Simulation summary

## Cs2LiYF6 [Fm-3m]
DFT-r2SCAN results
average volume per atom: 17 Å^3/atom

## CdZrF6 [Fm-3m]
DFT-r2SCAN results
average volume per atom: 19 Å^3/atom

## Cs3Y2PaS6 [C2/m]
r2SCAN+rVV10 results
average volume per atom: 29 Å^3/atom

## HfZrFeRu [F-43m]
DFT-r2SCAN results
average volume per atom: 17 Å^3/atom

## K2TiGeS5 [Cmc2_1]
r2SCAN+rVV10 results
average volume per atom: 24 Å^3/atom

## Na2TlInS4 [P2/m]
DFT-r2SCAN results
average volume per atom: 22 Å^3/atom

## Sc3Pd2Ge4 [C2/m]
DFT-r2SCAN results
average volume per atom: 18 Å^3/atom

## TaMoCo4 [F-43m]
DFT-r2SCAN results
average volume per atom: 13 Å^3/atom

## Ba2V2TeO10 [Pbca]
DFT-r2SCAN results
average volume per atom: 14 Å^3/atom

## C4H4Mo2N2O6 [Pbca]
r2SCAN+rVV10 results
average volume per atom: 11 Å^3/atom
lab value: volume = 10.90 Å³/atom (293 K, diffraction)

## Ba2AgAu4Ga3 [P-4m2]
DFT-r2SCAN results
average volume per atom: 23 Å^3/atom

## Zr4PtCu3 [Pmm2]
DFT-r2SCAN results
average volume per atom: 18 Å^3/atom

## Ti3CoAu [Cmcm]
DFT-r2SCAN results
average volume per atom: 16 Å^3/atom

## Ca6Mg3Ag [P2_1/m]
DFT-r2SCAN results
average volume per atom: 32 Å^3/atom

## Zn3Al [P4/mmm]
DFT-r2SCAN results
average volume per atom: 15 Å^3/atom

## Sr2MgAl [P4/mmm]
DFT-r2SCAN results
average volume per atom: 34 Å^3/atom